[MVS] BiCoGaInLa in Pmmm, #47, 1:1 superlattice: density of states N(E) averaged over approximately E_F ± 0.4 eV = 0.610 states/eV per atom
[DFT (PBEsol)] Mn₄Pt in I4/m, #87 (remark: not the ground state; doubtful): n(589 nm) = 3.814, n(193 nm) = 1.101
[DFT (PBEsol)] C₃Ti₂W₂ in C2/m, #12: density of states N(E) averaged over approximately E_F ± 0.4 eV = 0.340 states/eV per atom
[PET-OMat-S (machine-learned potential)] FeGaMn₂ in P4/mmm, #123 (remark: doubtful: it relaxed to a cell whose proportions differ from the given one's by over 8%): c44 = 139.0 GPa, Voigt-Reuss-Hill Poisson ratio ν_VRH = 0.288, polycrystalline longitudinal elastic wave velocity v_l = 5.315 km/s, v_t (polycrystal) = 2.901 km/s, elastic-constant Debye temperature T_D = 420.2 K
[r2SCAN meta-GGA] CdCr₂Hf₄Zn in Pmmm, #47, 2:2 superlattice: density of states N(E) averaged over approximately E_F ± 0.4 eV = 0.957 states/eV per atom
[PBEsol+DMFT] Nb2Fe in I4/mmm: largest screened d-shell local moment in the paramagnetic phase = 0.687 Bohr magnetons, largest instantaneous d-electron local moment = 1.878 Bohr magnetons, effective mass enhancement = 1.703
[WC] C₃Cd₂ in C2/m, #12 (remark: doubtful: it includes the strain energy of another functional's geometry): enthalpy of formation = 0.9 eV atom⁻¹
[TASK] AgBi₂HgSr₂ in P3m1, #156, 1:1 superlattice: density of states N(E) averaged over approximately E_F ± 0.4 eV = 0.342 states/eV per atom
[HSE06 hybrid DFT] Ag₄Ba₂GeSiZn₂ in Pmn2₁, #31, 2:2 superlattice: V/N = 23 Å³/atom
[HSE06 hybrid DFT] NpO2F2, sheet, two layers, parallel, O over O: highest spin magnetic moment among all atomic sites = 1.121 Bohr magnetons
[vdW-DF-cx] SrCaIr2O6 in Amm2, 1 + 1 superlattice: density of states N(E) averaged over approximately E_F ± 0.4 eV = 0.490 states/eV per atom
[r2SCAN meta-GGA] AlCu₂InS₂Te₂ in P1, #1: enthalpy of formation = -0.6 eV atom⁻¹
[TM] Cd2SiGeN4 in I-4, 1 + 1 superlattice: m_e* = 0.21 m0
[r2SCAN meta-GGA] AlCr₂Mn₃ in P4/mmm, #123: V/N = 11 Å³/atom
[PET-OMat-S (machine-learned potential)] Zr3Sn in P63/mmc: V/N = 22 Å³/atom [experiment: Zr3Sn (Pm-3n): volume = 22.31 Å³/atom (diffraction)]
[r²SCAN+SOC] RhSbTa₆ in Pm3̄, #200, 1:1 superlattice: calculated band-gap energy = 0.0 eV
[sX-LDA] TaP in I41md: calculated band-gap energy = 0.0 eV [experiment: band gap = 0 eV (metallic, no gap)]
[PET-OMat-S (machine-learned potential)] SSe₂TeZn₄ in I4̄, #82, 1:1 superlattice: elastic-constant Debye temperature T_D = 266.6 K
[DFT-LDA] SiGeO4 in I-4, 1 + 1 superlattice: calculated band-gap energy = 4.8 eV
[AM05] Pd2CuNiIn4Bi2 in P3m1, 2 + 2 superlattice: density of states N(E) averaged over approximately E_F ± 0.4 eV = 0.455 states/eV per atom
[PET-OMat-S (machine-learned potential)] CHfNZr in P6̄m2, #187, 2:2 superlattice: V/N = 12 Å³/atom
[MACE-MPA-0 (machine-learned potential)] Mn2Pd4SiGe in C2/m, 2 + 2 superlattice: enthalpy of formation = -0.4 eV atom⁻¹
[HSE06 hybrid DFT] B2 NiMn in Pm-3m: calculated band-gap energy = 0.0 eV [experiment: NiMn (L1_0, P4/mmm): band gap = 0 eV (a metal, no gap)]
[OFR2] MoBO4 in I-4: highest spin magnetic moment among all atomic sites = 0.788 Bohr magnetons